## LiAl(PO4)(OH) [P-1]
DFT-r2SCAN results
density: 3.02 g/cm³
energy above competing phases: -21 meV/atom
cohesive energy: 5.34 eV/atom
experimental value: density = 3 g/cm³ (montebrasite, calculated from X-ray cell)

## tetragonal BaMoO$_4$
PBE0 results
volume: 16.8 Å³ per atom
experimental value: volume = 16.67 Å³/atom (298 K, diffraction)

## Zn$_2$TeO$_5$ [C2/c]
DFT-r2SCAN results
bulk modulus: 152 GPa

## Cd2Ge2AsP3 [C2]
G₀W₀@r2SCAN (with r2SCAN's spin-orbit coupling added) results
computed least direct gap by G0W0 with spin-orbit coupling: 1.32 eV
computed excess of the least direct gap over the band gap by G0W0 with spin-orbit coupling: 0.00 eV

## CsBaBr$_3$ [R3c]
r2SCAN+rVV10 results
energy of formation: -2.28 eV per atom

## PbHg$_2$O$_4$ [C2/m]
AFQMC on cohesion (with the RPA's size correction) results
cohesive energy by AFQMC: 2.86 eV per atom
share of the cohesive energy that comes from correlation: 74.2 %

## Pb$_8$Te [I4/mmm]
DFT-HSE06 results
computed band gap: 0.00 eV

## Sr$_2$Au$_6$Ga$_3$ [R-3c]
DFT-r2SCAN results
bulk modulus: 89 GPa

## V3CP [Cmcm]
DFT-PBEsol results
volume: 11.0 Å³ per atom

## Ba3In(BO3)3 [R-3]
DFT-HSE06 results
computed least direct gap: 5.62 eV
computed band gap with spin-orbit coupling: 5.46 eV

## beta-Ga2Se3 [Cc]
DFT-HSE06 results
computed least direct gap: 2.11 eV
computed band gap with spin-orbit coupling: 2.05 eV
experimental value: band gap = 1.98 eV (β, 300 K, electrical), band gap = 2.04 eV (β, 77 K, indirect, electroabsorption)

## KNa(OH)$_2$ [I4/mcm]
DFT-HSE06 results
computed least direct gap: 5.48 eV

## Ti$_2$GaN [P6$_3$/mmc]
DFT-r2SCAN results
mean linear thermal expansion at 300 K in the full quasi-harmonic approximation by r2SCAN: 8.3 10⁻⁶/K
share of the positive part of the expansion at 300 K that modes with a negative Grüneisen parameter cancel, by r2SCAN: 0.00 %
lowest thermal expansion in any direction at 300 K by r2SCAN: 6.5 10⁻⁶/K
highest thermal expansion in any direction at 300 K by r2SCAN: 8.7 10⁻⁶/K

## Ca$_4$Mo$_3$O$_{10}$ [I4/mmm]
DFT-r2SCAN results
net moment: 0.00 μB per atom

## Mg$_8$ZnN$_6$ [P6$_3$/mcm]
the RPA on the volume (on r2SCAN's orbitals) results
volume by the RPA: 12.47 Å³ per atom

## Y$_2$MnFeO$_6$ [P2$_1$/c]
DFT-HSE06 results
computed least direct gap: 2.23 eV
computed band gap with spin-orbit coupling: 2.21 eV